Calculated properties

When Ti2VRh in P4/mmm is calculated with PBEsol, the cell volume per atom is 14.4 Å3/atom.
When Cd1 N2 Si1 in #122 (P = 2 GPa) is calculated with PET-OMAD-S+D3(BJ) (machine-learned potential), the cell volume per atom is 11.4 Å3/atom.
We ran AFQMC on zinc-blende SiGe and found that its cell volume per atom is 21.1 Å3/atom.
We ran HSE06+D3(BJ) on CdI2-type zirconium ditelluride (+2% [11-20] uniaxial strain) and found that its cell volume per atom is 28.1 Å3/atom.
When zinc-blende aluminum antimonide ((110)-plane biaxial strain: +0.8%) is calculated with r²SCAN, the cell volume per atom is 29.9 Å3/atom. Experimentally, unstrained AlSb (F-43m) has a volume of 28.86 Å³/atom (diffraction).
When Mg2LiNi in P4/mmm is calculated with rMS-RPBEl, the cell volume per atom is 16.4 Å3/atom.
When Ru1 Si2 in #140 is calculated with HSEsol, the cell volume per atom is 13.6 Å3/atom.
When Cd1 Mg2 P2 in #156 is calculated with r²SCAN, the cell volume per atom is 19.9 Å3/atom.
We ran HSEsol on N1 Nb1 Zr2 in #194 and found that its cell volume per atom is 16.4 Å3/atom.
We ran r²SCAN on As1 Ca2 Cu2 P1 in #187 (-0.8% [1-100] uniaxial strain) and found that its cell volume per atom is 19.0 Å3/atom.
When In1 K1 O2 in #160 is calculated with HSEsol, the cell volume per atom is 14.2 Å3/atom.
When Au2 S4 Si1 Zn1 in #31 is calculated with r²SCAN, the cell volume per atom is 21.1 Å3/atom.
When Au3Al2GaSe6 in C2/m is calculated with PET-OMat-S (machine-learned potential), the cell volume per atom is 24.1 Å3/atom.
When Ti4Ru3Al in P4/mmm is calculated with PBEsol, the cell volume per atom is 14.5 Å3/atom.
We ran N12 on As1 B5 N4 in #44 (remark: doubtful: it relaxed to a cell whose proportions differ from the given one's by over 8%) and found that its cell volume per atom is 6.9 Å3/atom.
When MoWC2 in P63/mmc is calculated with PET-OMat-S (machine-learned potential), the cell volume per atom is 10.5 Å3/atom.
When Nb4 Ru1 in #69 is calculated with PET-OMat-S (machine-learned potential), the cell volume per atom is 17.4 Å3/atom.
When Ga1 Ni4 Sc1 in #65 is calculated with r²SCAN, the cell volume per atom is 13.0 Å3/atom.
When Ge1 Si3 Ta1 W1 in #99 is calculated with PBEsol, the cell volume per atom is 14.2 Å3/atom.
When LiAg3O2 in Amm2 is calculated with LDA, the cell volume per atom is 13.0 Å3/atom. In experiments on LiAg3O2 (Ibam), the volume is 14.10 Å³/atom (diffraction).
We ran r2SCAN+SOC on Cu2 Hf1 Zn1 in #123 and found that its cell volume per atom is 15.0 Å3/atom.
We ran r2SCAN+SOC on Cd2 Se3 Zn1 in #156 and found that its cell volume per atom is 26.7 Å3/atom.
We ran LDA on Au1 Mo1 Pt2 in #123 and found that its cell volume per atom is 15.2 Å3/atom.
We ran rVV10 on TeP2O6F2 in P-3 (-0.5% biaxial strain in the (0001) plane) and found that its cell volume per atom is 14.5 Å3/atom.